Simulation summary

[DFT (PBE)] β-FeB (space group Pnma): lattice constant a = 5.405 angstrom, lattice parameter b = 2.948 angstrom, unit-cell edge length c = 3.995 angstrom, mass per unit volume = 6.956 g/cc, mean nearest-neighbour distance = 1.965 angstrom, minimum distance from Fe to its nearest neighbors = 2.136 angstrom [experiment: a = 5.505 Å (powder XRD, on the paper's own axes), density = 6.75 g/cm³]
[optB88-vdW] Co2AgCu (space group P-6m2), at the lattice parameters of Co2AgAl: computed band gap Eg = 0.0 eV
[DFT-LDA] rock-salt ScS (space group Fm-3m): atomic volume = 17 Å3/atom [experiment: volume = 17.23 Å³/atom (diffraction)]
[r2SCAN meta-GGA] CaAl2ZrO6 (space group P4/mmm), at the lattice parameters of SrAl2ZrO6: harmonic average of the effective mass of holes over crystal directions = 0.811 m0
[DFT-LDA] BiVC2 (space group R3m) (remark: doubtful: the gap is so narrow that the bands may be inverted): me* = 0.87 m0
[r2SCAN meta-GGA] strontium tungstate (space group I41/amd): formation energy from the elements = -2.8 eV atom⁻¹ [experiment: SrWO4 (I41/a): formation enthalpy = -393 kcal/mol (298 K)]
[r2SCAN meta-GGA] β′-ZnAg: DOS within ~0.2 eV of EF = 0.234 states/eV per atom
[DFT (PBEsol)] Sr3ZnO4 (space group Pm-3m): mass per unit volume = 5.272 g/cc, mean nearest-neighbour distance = 2.490 angstrom, lattice constant a = 4.981 angstrom, average nearest-neighbor distance at the 6-coordinate Sr site = 2.490 angstrom
[DFT (PBEsol)] AuBiCr2O6 (space group Pmm2): total magnetic moment per atom = 0.4 Bohr magnetons per atom
[DFT (PBE)] Ba2LaNbO6 (space group C2/m), ε_biax = -2.4% in the (001) plane: harmonic average of the effective mass of holes over crystal directions = 2.622 m0, ΔE vs. the undeformed cell = 10.15 meV atom⁻¹, half-trace of the in-plane stress tensor (compression negative) = -4.169 GPa
[r2SCAN meta-GGA] MgCl2 (space group P42/mnm): harmonic average of the effective mass of holes over crystal directions = 1.483 m0
[DFT (PBEsol)] Ge (space group P63/mmc): DOS within ~0.2 eV of EF = 0.440 states/eV per atom